First-principles data

When PdB (No. 141) is calculated with r2SCAN-L, the volume is 11 Å³ per atom.
We ran SevenNet-l3i5 (machine-learned potential) on Sr2Zn (No. 139) and found that its lowest optical phonon at the zone centre (negative if imaginary) is 61.97 cm⁻¹.
We ran DFT-r2SCAN on CaAu2P (No. 8) (remark: without LO-TO splitting) and found that its highest zone-center phonon is 345 cm⁻¹.
When Y2Ag2Se3S (Cm) (at 2 GPa) is calculated with mBEEF, the calculated smallest direct gap is 2.336 eV.
We ran PET-OMAD-S (machine-learned potential) on TiPtGe (P63mc) and found that its lowest optical phonon at the zone centre (negative if imaginary) is 75.51 cm⁻¹.
We ran DFT-r2SCAN on Bi12SnO20 (No. 197) (-3.6% uniaxial deformation along [111]) and found that its lowest optical phonon at the zone centre (negative if imaginary) is 44.21 cm⁻¹.
When Cu2InGa (P4/mmm) is calculated with MACE-MPA-0 (machine-learned potential), the lowest optical phonon at the zone centre (negative if imaginary) is 65.46 cm⁻¹.
We ran DFT-PBEsol on ordered Hg0.25Zn0.75S0.25Te0.75 (No. 38) and found that its volume is 27 Å³ per atom.
We ran DFT (LDA) on Al6N5P (No. 157) (biaxial ε∥ = -2.4%, (0001) plane) and found that its calculated band gap is 3.3 eV.
We ran PET-OMat-S (machine-learned potential) on ordered Ga0.4Al0.6As0.8P0.2 (No. 160) and found that its bulk modulus is 67 GPa.
We ran SevenNet-l3i5+D3(BJ) (machine-learned potential) on SrZnC2O6 (No. 148) and found that its volume is 12 Å³ per atom.
When HfTi2S5Se (No. 156) is calculated with DFT-r2SCAN (remark: doubtful: it includes the strain energy of another functional's geometry), the formation energy is -1.6 eV per atom.
When ordered Si0.1Ge0.9 (No. 119) (-0.8% uniaxial deformation along [110]) is calculated with Tersoff (force field), the energy relative to the unstrained cell is 0.518 meV/atom and the uniaxial stress, positive in tension is -0.924 GPa.
When Na2CdSnO4 (No. 82) is calculated with DD-r2SCANH, the calculated band gap is 4.5 eV.
We ran rVV10 on TlVF6 (R-3m) and found that its hole mass (harmonic mean over directions) is 1.027 m_e, its shear modulus (Hill average) is 9.36 GPa, its Young's modulus (Hill average) is 25.02 GPa, its elastic constant C11 is 50.35 GPa and its elastic constant C12 is 21.69 GPa.
We ran DFT-HSE06 on Ag3As (No. 59) and found that its volume is 18 Å³ per atom.
When yavapaiite-type BaGeP2O8 (C2/m) is calculated with MACE-MPA-0 (machine-learned potential), the volume is 14 Å³ per atom. Experimentally, it has a volume of 12.95 Å³/atom (293 K, diffraction).
When Mg6CuAl (Amm2) is calculated with DFT-HSE06, the volume is 20 Å³ per atom.
We ran SevenNet-0 (machine-learned potential) on BNbO4 (F-43m) and found that its lowest optical phonon at the zone centre (negative if imaginary) is -51.36 cm⁻¹.
We ran PET-OMat-S (machine-learned potential) on zinc-blende GaSb (F-43m) (at 1.5 GPa) (remark: without LO-TO splitting) and found that its highest zone-center phonon is 219 cm⁻¹. Experiment gives GaSb (zinc blende, F-43m) at ambient pressure a highest zone-centre phonon of 225.6 cm⁻¹ (Raman scattering).
We ran DFT-r2SCAN on Nb2AlC (R3m) and found that its density is 6.418 g/cm³, its mean distance to the nearest neighbour is 2.352 Å, its lattice constant a is 3.094 Å, its lattice constant c is 21.05 Å and its mean distance from the Nb site to its 3 nearest neighbours is 2.184 Å. Measurements on Nb2AlC (P63/mmc) find a density of 6.34 g/cm³ (polycrystal).
When SnGeSiO6 (No. 149) (biaxial ε∥ = -1.5%, (0001) plane) is calculated with rigid-ion Morse (force field), the volume is 10 Å³ per atom.
When HgTe (No. 216) (at a pressure of 2 GPa) is calculated with DFT (LDA), the volume is 32 Å³ per atom. Experiment gives HgTe (F-43m) at ambient pressure a volume of 34.01 Å³/atom (diffraction).
When MgCu2SnSe4 (No. 111) is calculated with MS-PBEl, the volume is 24 Å³ per atom.